DFT results

Task: estimate the GGA-PBE result for ZnFeNiO4 in Imma (-0.5% biaxial strain in the (100) plane).
Answer: magnetic moment 0.00 μB per atom

Q: What does PBE+D3(BJ) give for 2H-WSe2 ((0001)-plane biaxial strain: -3%)?
A: The static dielectric constant is 13.5.
As measured, unstrained WSe2 (P63/mmc) has a static permittivity of 9 (along c).

Task: estimate the GGA-PBE result for Cs5Cl4I in P4/mmm.
Answer: calculated band gap 4.06 eV

Task: estimate the r2SCAN meta-GGA result for monoclinic ordered TiSi0.5Ge0.5 in C2/m (remark: without LO-TO splitting).
Answer: highest zone-center phonon 353 cm⁻¹

Task: estimate the MACE-MPA-0+D3(BJ) (machine-learned potential) result for orthorhombic HgSrPBr in Pmm2 (uniaxially strained by -2% along [010]).
Answer: volume 30.0 Å³ per atom

Task: estimate the PBE+U result for monoclinic VLaCa3O6 in C2/c.
Answer: magnetic moment 0.18 μB per atom

Task: estimate the MACE-MPA-0 (machine-learned potential) result for monoclinic ordered Mg0.5Cd0.25Zn0.25O in Pm.
Answer: volume 13.3 Å³ per atom

Task: estimate the r2SCAN0 result for KMgBi in P4/nmm (+2.25% shear strain between [100] and [001]).
Answer: calculated band gap 1.87 eV
Experiment gives unstrained KMgBi (P4/nmm) a band gap of 0.02 eV (single crystal, 5.2 K, scanning tunnelling spectroscopy).